DFT results

[r2SCAN meta-GGA] tetragonal CuAl3As2Se2 (P-4m2, no. 115): electronic part of the relative permittivity at the r²SCAN level = 7.59
[HSE06 hybrid DFT] LiCaMgSiN3 (C2/m): calculated VBM–CBM gap = 4.19 eV; vs observed: LiCaMgSiN3 (C2/m): band gap = 4.6 eV (powder, doped, UV/vis reflectance edge)
[a test of r2SCAN+U's magnetic order (no splitting calculated)] Magnéli phase V9O17 (remark: not an altermagnet): HSE06 mean altermagnetic band splitting = 0.000 eV
[r2SCANh] triclinic AgPbF6 (P-1, no. 2): mean atomic volume = 15.3 Å³/atom